orthorhombic ZrSi$_{3}$C$_{4}$ [Amm2] by PBEsol (remark: without LO-TO splitting) -> top zone-centre optical mode 826 cm^-1
cubic ZrNiCuAl [F$\bar{4}$3m] by HSE06 -> electronic DOS in a window of about ±0.2 eV centered on the Fermi energy 0.279 states/eV per atom, average band velocity magnitude at E$_{F}$ 5.142 10⁵ m/s, Hill shear modulus 54.71 GPa, E$_{Hill}$ 146.1 GPa, C$_{11}$ 205.3 GPa, C$_{12}$ 118.9 GPa
Zr4FePd [P4/mmm] by TM -> net magnetization 0.2 μB per atom
tetragonal MgSc$_{2}$SiN$_{4}$ [I$\bar{4}$2m] by r2SCAN -> V/N 13 Å3/atom
LiNbO3-type LiTaO$_{3}$, at 5 GPa by r2SCAN -> lattice parameter a 5.070 Å, cell length c 13.69 Å, ρ$_{calc}$ 7.715 g cm⁻³, average nearest-neighbor distance 1.921 Å, minimum first-shell distance around Li 1.984 Å, maximum distance from Li to its first-shell neighbors 2.243 Å; vs experiment: LiTaO3 (3m, R3c) at ambient pressure: density = 7.45 g/cm³ (single crystal); LiTaO3 (ferroelectric R3c) at ambient pressure: a = 5.152, c = 13.777 Å (300 K, hexagonal setting, powder XRD)
trigonal ScAgSe$_{2}$ [P$\bar{3}$m1] by r2SCAN+rVV10 (remark: doubtful: it includes the strain energy of another functional's geometry) -> enthalpy of formation -1.3 eV/atom
D019 Fe$_{3}$Sn by LDA -> electronic DOS in a window of about ±0.2 eV centered on the Fermi energy 0.897 states/eV per atom, spin polarization around the Fermi energy -42.28 %, largest local spin magnetic moment μ$_{spin}$ 2.018 μ_B; vs experiment: ordered moment = 2.27 μB (single crystal, for Fe, 2 K, SQUID saturation magnetisation per Fe)
InGa2Al2P5 [Imm2] by MGGAC (remark: doubtful) -> electron band mass 0.39 mₑ